Simulation summary

Crystal	Symmetry	Case	Method	Remark	Enthalpy of formation [eV atom⁻¹]	observed
In2 Sb2 Se3 Te3	Cm	-	rev-vdW-DF2	-	-0.24	-
Ir1 Ru1	P-3m1	-	SCAN	doubtful: it includes the strain energy of another functional's geometry	-0.03	-
CoNiTi2O6	R3	-	PBE	doubtful: it includes the strain energy of another functional's geometry	-2.05	-
zirconium titanate	P2<sub>1</sub>	-	LDA	-	-3.80	ZrTiO4 (orthorhombic alpha-PbO2 type, disordered, Pbcn): formation enthalpy -2015 kJ/mol (powder, 298 K, oxide-melt solution calorimetry with tabulated oxide enthalpies)
Cu2 Fe1 Se3	P-6m2	-	MACE-MPA-0 (machine-learned potential)	not the ground state	-0.05	-
As3 Ga1 In2	Imm2	-	WC	doubtful: it includes the strain energy of another functional's geometry	-0.23	-
Ge2 Pb1 Te3	Immm	-	vdW-DF-cx	-	-0.21	-
Na2NiCoAs2	P-4m2	-	PBE	-	-0.34	-
Hg1 Mg1 Te5 Zn3	R3m	-	PBE	-	-0.46	-
WMo3S7Te	P3m1	-	PBE+D3(BJ)	-	-0.87	-
S1 Se2 Sn3	P-3m1	-	PET-MAD-S 1.6 (machine-learned potential)	-	-0.42	-
Co8 Gd1 P5	Pmmn	-	PBE+U	-	-0.72	-
Ge4SnSe5	I4/mmm	-	PBEsol	-	-0.26	-
Co2 Ni1 Si2	P3m1	-	LDA	-	-0.51	-
Li2MgCd	Fm-3m	-	PET-MAD-S 1.6 (machine-learned potential)	-	-0.17	-
yttrium monoaluminate	P3m1	-	SevenNet-l3i5 (machine-learned potential)	-	-2.98	YAlO3 (perovskite, Pnma): formation enthalpy -1813.4 kJ/mol (298 K)
Mo2 Se8 V1 Zr1	P-3m1	-	RPBE	doubtful: it includes the strain energy of another functional's geometry	-0.63	-
F1 Hf1 N1	F-43m	-	PBEsol	-	-2.48	-
Ga1 Si1	P6<sub>3</sub>/mmc	-	LDA	-	0.30	-
N2 Nb1 Zr1	P4/mmm	-	MACE-MPA-0 (machine-learned potential)	-	-1.34	-
C5 Ge2 Si6 Zr1	R3m	-	PBE	doubtful: it includes the strain energy of another functional's geometry	0.12	-
Re2 S3 Se1	Cm	-	PBE+D3(BJ)	-	-0.42	-
GeScSbTe4	R3m	-	r2SCAN	doubtful: it includes the strain energy of another functional's geometry	-0.54	-
Mo2 S3 Se1	P-6m2	P-6m2 ordering, 20% unlike pairs	LDA	doubtful: it includes the strain energy of another functional's geometry	-1.06	-